First-principles data

1. ZnAl₂Se₄ in I4̄2m: DFT-LDA calculated E_g (direct) 1.914 eV; vs experimental value: ZnAl2Se4 (I-4): band gap 3.52 eV (13 K, optical energy gap)